Computed values

With PBEsol, we obtain for Cd5HgSe4Te2 (P3m1) a formation enthalpy of -0.43 eV per atom.
With SCAN+rVV10, we obtain for TaPtS3Se (Pm) a volume of 19.7 Å³ per atom.
Calculations on Pd5Sn7 (I4mm) (-4.5% uniaxial strain along [100]) with PET-OMat-S (machine-learned potential) yield a volume of 21.5 Å³ per atom.
Calculations on Zr2NiSi2 (Immm) with HSE06 yield a theoretical E_gap of 0.00 eV.
With WC, we obtain for ordered BeSe0.5S0.5 (Cmmm) a formation enthalpy of -0.91 eV per atom.
Calculations on ReSSe (C2/m) with LDA yield a frequency of the lowest Γ-point optical mode (negative values denote imaginary frequencies) of -196.4 cm^-1.
Calculations on Zr2ZnGa (P4/mmm) with MACE-MPA-0 (machine-learned potential) yield a formation enthalpy of -0.40 eV per atom.
With PBEsol, we obtain for CsNaOsO4 (I-4) ((100)-plane biaxial strain: -1%) a volume of 22.7 Å³ per atom.
With MACE-MPA-0 (machine-learned potential), we obtain for VCuPd2 (I-4m2) an elastic stiffness c44 of 94.33 GPa, a Hill-averaged Poisson ratio of 0.325, a polycrystalline longitudinal sound velocity of 5.127 km s⁻¹, a shear sound speed (polycrystalline) of 2.608 km s⁻¹ and a Debye temperature from elastic constants of 360.7 K.
Calculations on L12 Cu3Ag (Pm-3m) with PET-MAD-S 1.6 (machine-learned potential) yield a frequency of the lowest Γ-point optical mode (negative values denote imaginary frequencies) of 128.2 cm^-1.
With MACE-MPA-0 (machine-learned potential), we obtain for GaBP2 (R3m) a shear modulus (VRH average) of 46.08 GPa, a Young's modulus E in the Hill approximation of 119.1 GPa, an elastic stiffness c11 of 143.6 GPa, an elastic stiffness c12 of 54.45 GPa, an elastic stiffness c13 of 64.03 GPa and an elastic stiffness c33 of 228.7 GPa.
Calculations on InGaS2Se (Cmc21) (-2.25% uniaxial strain along [010], other dimensions held) with r2SCAN+D3(BJ) yield a strain-induced change in total energy of 1.601 meV atom⁻¹ and a tension-positive uniaxial stress of -1.041 GPa.
With MACE-MPA-0 (machine-learned potential), we obtain for NiF3 (R-3c) (using the PdF3 cell parameters) (remark: without LO-TO splitting) a highest optical phonon frequency at Γ of 356 cm^-1.
Calculations on Ti6Ga2C (P4/mmm) with HSE06 yield a DOS near E_F (about ±0.2 eV) of 0.636 states/eV per atom.
With r2SCAN, we obtain for MgCd2HgSe4 (I-42m) ((001)-plane biaxial strain: +1.2%) a frequency of the lowest Γ-point optical mode (negative values denote imaginary frequencies) of 34.88 cm^-1.
Calculations on CsCl-type ScIr with PBEsol yield a volume of 16.2 Å³ per atom. As measured, it has a volume of 16.48 Å³/atom (diffraction).